compound; space group; system; method; remark; cell volume per atom [Å^3/atom]; experiment
WC-type niobium(III) nitride; -; +0.5% biaxial strain parallel to (0001); r2SCAN meta-GGA; -; 11; unstrained NbN (P-6m2): volume 10.44 Å³/atom (diffraction)
LuAgSe₂; P2₁2₁2₁, no. 19; +2.4% uniaxial strain parallel to [100]; PET-OMat-S (machine-learned potential); -; 24; -
Ta5MoC3N3; P3m1; -2% uniaxial strain along [11-20]; DFT-LDA; -; 10; -
TiSn₂SiO₈; P3m1, no. 156; at 1 GPa; rigid-ion Morse (force field); -; 24; -
Cd2Zn3S3Se2; R3m; -1.6% biaxial strain in the (0001) plane; Stillinger-Weber (force field); -; 23; -
CaCo2ZrO6; R32; at 4.5 GPa; DFT (PBEsol); -; 9; -
fct iron platinum; -; -; DFT (PBEsol); -; 13; volume 13.70 Å³/atom (diffraction)
CaNiSi₂O₆ clinopyroxene; -; +1% uniaxial strain parallel to [001]; DFT (PBE); -; 11; unstrained CaNiSi2O6 (C2/c): volume 10.88 Å³/atom (diffraction)
wurtzite AlN; P63mc; +1.2% uniaxial strain along [11-20]; MEAM (force field); -; 10; unstrained AlN (P63mc): volume 10.43 Å³/atom (diffraction)
orthorhombic perovskite strontium hafnium oxide; Pnma, no. 62; -; SevenNet-l3i5 (machine-learned potential); -; 14; -
AuBiH4; Cmmm; -; rev-vdW-DF2; -; 13; -
RuO2; P42/mnm; -; r2SCAN meta-GGA; -; 10; volume 10.46 Å³/atom (diffraction)
Mo₃ReS₈; P-6m2, no. 187; +1% uniaxial strain parallel to [11-20]; PBE+D3(BJ); -; 17; -
Ni3Cu3Al2; P-4m2; -0.5% biaxial strain in the (110) plane; PET-OMat-S (machine-learned potential); -; 12; -
wurtzite BeS; P63mc; -; PBE+D2; -; 14; -
spinel sodium wolframate; -; -4.5% uniaxial strain parallel to [111]; DFT (PBEsol); -; 13; unstrained Na2WO4 (Fd-3m): volume 13.59 Å³/atom (298 K, diffraction)
Pb3SnRu2O9; P4/mmm; -; DFT (PBEsol); -; 13; -
In5AlP6; Cm; -1.5% uniaxial strain along [001]; r2SCAN meta-GGA; -; 25; -
InScO3; R3c; at 10 GPa; DFT (PBEsol); -; 12; -
Mn₃FeGe₄; R3, no. 146; -; DFT (PBE); -; 13; -
Rb3NbO8; I-42m; -; SevenNet-l3i5 (machine-learned potential); -; 18; -
Ta4VN5; P-6m2; -; r2SCAN meta-GGA; -; 10; -
Ta₂GeC; P3m1, no. 156; -; DFT-LDA; -; 16; -
zinc-blende indium monophosphide; -; -1.2% biaxial strain parallel to (110); Vashishta (force field); -; 25; unstrained InP (F-43m): volume 25.03 Å³/atom (diffraction)
LiFeO₂ (lithium iron dioxide); P6₃mc, no. 186; -; MACE-MPA-0 (machine-learned potential); not the ground state; 10; -
ordered W₀.₆Mo₀.₄; C2/m, no. 12; -0.8% biaxial strain parallel to (001); PET-OMat-S (machine-learned potential); -; 16; -
Ga3AlO6; Cm; -2% uniaxial strain along [001]; SevenNet-0+D3(BJ) (machine-learned potential); -; 10; -
HfVN₂F₂; Pm, no. 6; -; PET-OMat-S (machine-learned potential); -; 12; -
anti-CdI2-type tungsten hemicarbide; -; +1.6% biaxial strain parallel to (0001); MACE-MPA-0 (machine-learned potential); -; 13; -
1T-SnSe2; P-3m1; -; DFT-LDA; -; 25; volume 25.73 Å³/atom (diffraction)
ScVSi₂; Pmma, no. 51; at 2.5 GPa; DFT (PBE); -; 15; -
ordered Ba₀.₅Sr₀.₅WO₄; I-4, no. 82; +1.5% biaxial strain parallel to (001); DFT (PBEsol); -; 16; -